When RbSn2Cl5 (space group I4/mcm) is calculated with HSEsol, the volume is 28.3 Å³ per atom.
We ran DFT-PBE on CdSb2O6 (space group P-31m, no. 162) and found that its energy of formation is -1.32 eV per atom.
We ran DFT-HSE06 on GeH3Cl (space group Cmc21) and found that its calculated band gap is 5.89 eV.
We ran DFT-PBE on CrVN2 (space group P-6m2, no. 187) and found that its energy of formation is -0.81 eV per atom.
When ZnMnTiO4 (space group Imma, no. 74) is calculated with r2SCAN+U, the largest atomic moment is 4.13 μB, the magnetisation is 0.00 T and the lead of parallel spins over the best other order is -34.5 meV per magnetic atom.
When LuScO3 (space group Ibca) is calculated with DFT-HSE06, the calculated band gap is 5.66 eV.
When copper(II) dichromate (CuCr2O7) (space group P21, no. 4) is calculated with r2SCAN+U, the density is 3.45 g/cm³ and the energy above competing phases is 29 meV/atom.
We ran DFT-PBE on BeZnB6 (space group R-3m) and found that its density is 3.19 g/cm³, its energy above competing phases is 321 meV/atom, its cohesive energy is 4.97 eV/atom and its states at Fermi level is 0.27 per eV per atom.
When CdOsF6 (space group R-3, no. 148) is calculated with DFT-r2SCAN, the largest atomic moment is 1.01 μB and the magnetisation is 0.00 T.
When NiAs-type chromium monoselenide is calculated with DFT-r2SCAN, the spin polarisation of a current along its best direction is 0.0 %, the largest altermagnetic splitting is 0.00 eV, the mean altermagnetic splitting is 0.000 eV and the lead of the best altermagnetic order over the best other is -218.5 meV per magnetic atom.
When Tl2CrCl4 (space group Cmce, no. 64) is calculated with r2SCAN+rVV10, the energy of formation is -1.33 eV per atom.
When CaPbF4 (space group I41/amd, no. 141) is calculated with DFT-r2SCAN, the density is 5.84 g/cm³, the energy above competing phases is 19 meV/atom and the cohesive energy is 4.78 eV/atom.
We ran DFT-r2SCAN on ScRu3Sn2 (space group P-3m1, no. 164) and found that its volume is 16.2 Å³ per atom.
We ran DFT-r2SCAN on PaAu2Ge2 (space group C2/m, no. 12) (remark: the magnetic order is undecided) and found that its net moment is 0.23 μB per atom.
We ran DFT-r2SCAN on RuO2F2 (space group Fdd2, no. 43) and found that its volume is 11.5 Å³ per atom.
When A15 V3Sn (space group Pm-3n) (no spin) is calculated with DFT-r2SCAN, the volume is 15.0 Å³ per atom. Experimentally, V3Sn (Pm-3n) has a volume of 14.99 Å³/atom (diffraction).
We ran BEEF-vdW on vanadia (V2O5) (space group C2/m, no. 12) (compare: structure) and found that its formation energy in BEEF-vdW is -2.248 eV per atom, its spread of the formation energy over BEEF-vdW's ensemble is 0.222 eV per atom, its spread of the energy above the lower structure in its try's report is 9 meV per atom and its share of the ensemble in which it lies below the lower structure in its try's report is 0.0 %. In the lab, V2O5 (Pmmn) shows a formation enthalpy of -1551 kJ/mol (powder, 298 K, standard enthalpy quoted from the CRC Handbook).
When Gd2CF2 (space group P-3m1) is calculated with DFT-r2SCAN, the density is 7.84 g/cm³, the energy above competing phases is -71 meV/atom and the cohesive energy is 6.07 eV/atom.
We ran r2SCAN+rVV10 on K2NaGaP2 (space group Ibam, no. 72) and found that its net moment is 0.00 μB per atom.
When Ti4Re3Pt (space group Im-3m, no. 229) is calculated with DFT-PBE, the net moment is 0.00 μB per atom.
When BaCu2(BO3)2 (space group I4/mcm, no. 140) is calculated with DFT-r2SCAN, the energy of formation is -2.09 eV per atom.
When NaAuTe (space group Pmma, no. 51) is calculated with rev-vdW-DF2, the energy of formation is -0.49 eV per atom.
When CsTeO3 (space group R3m, no. 160) is calculated with DFT-HSE06, the calculated least direct gap is 0.97 eV.
We ran DFT-r2SCAN on CrV2O5 (space group C2/c, no. 15) and found that its energy of formation is -2.59 eV per atom.